First-principles data

Fe7Pd2 intermetallic (#164) / EAM (force field) / single-crystal elastic constant C44: 59.70 GPa / Poisson's ratio (Voigt–Reuss–Hill average): 0.331 / isotropic aggregate V_P: 5.503 km/s / shear sound speed (polycrystalline): 2.764 km/s / Debye temperature derived from elastic moduli: 400.1 K
ordered GaAs0.2Sb0.8 (#82), with the lattice vectors of In5AsSb4 / SevenNet-0+D3(BJ) (machine-learned potential) / single-crystal elastic constant C44: 15.16 GPa / Poisson's ratio (Voigt–Reuss–Hill average): 0.103 / isotropic aggregate V_P: 2.663 km/s / shear sound speed (polycrystalline): 1.771 km/s / Debye temperature derived from elastic moduli: 178.6 K
NbFeSb (niobium iron antimonide) (#186) / SevenNet-0 (machine-learned potential) / single-crystal elastic constant C44: 38.86 GPa / Poisson's ratio (Voigt–Reuss–Hill average): 0.389 / isotropic aggregate V_P: 4.752 km/s / shear sound speed (polycrystalline): 2.027 km/s / Debye temperature derived from elastic moduli: 264.2 K [measured: NbFeSb (F-43m): Debye temperature = 375 K (polycrystal, calorimetric, C/T vs T² fit below 11 K)]
InSeBr (P63mc) / r2SCAN+D3(BJ) (remark: doubtful: the cell is unstable against strain in DFT) / single-crystal elastic constant C44: 6.00 GPa / Poisson's ratio (Voigt–Reuss–Hill average): 0.334
Li2SnF6 (lithium hexafluorostannate) (#162) / SevenNet-0 (machine-learned potential) / single-crystal elastic constant C44: 40.04 GPa / Poisson's ratio (Voigt–Reuss–Hill average): 0.252 / isotropic aggregate V_P: 5.023 km/s / shear sound speed (polycrystalline): 2.892 km/s / Debye temperature derived from elastic moduli: 425.4 K
Mg3Pt2In2 intermetallic (#166) / MACE-MPA-0 (machine-learned potential) / single-crystal elastic constant C44: 16.09 GPa / Poisson's ratio (Voigt–Reuss–Hill average): 0.418 / isotropic aggregate V_P: 3.314 km/s / shear sound speed (polycrystalline): 1.243 km/s / Debye temperature derived from elastic moduli: 155.7 K
Nb10Si6C (#162) / PET-OMat-S (machine-learned potential) / single-crystal elastic constant C44: 94.53 GPa / Poisson's ratio (Voigt–Reuss–Hill average): 0.262 / isotropic aggregate V_P: 6.870 km/s / shear sound speed (polycrystalline): 3.901 km/s / Debye temperature derived from elastic moduli: 516.6 K
CoAu3 intermetallic (#139) / MACE-MPA-0 (machine-learned potential) (remark: not the ground state) / single-crystal elastic constant C44: 45.67 GPa / Poisson's ratio (Voigt–Reuss–Hill average): 0.401 / isotropic aggregate V_P: 3.376 km/s / shear sound speed (polycrystalline): 1.375 km/s / Debye temperature derived from elastic moduli: 182.1 K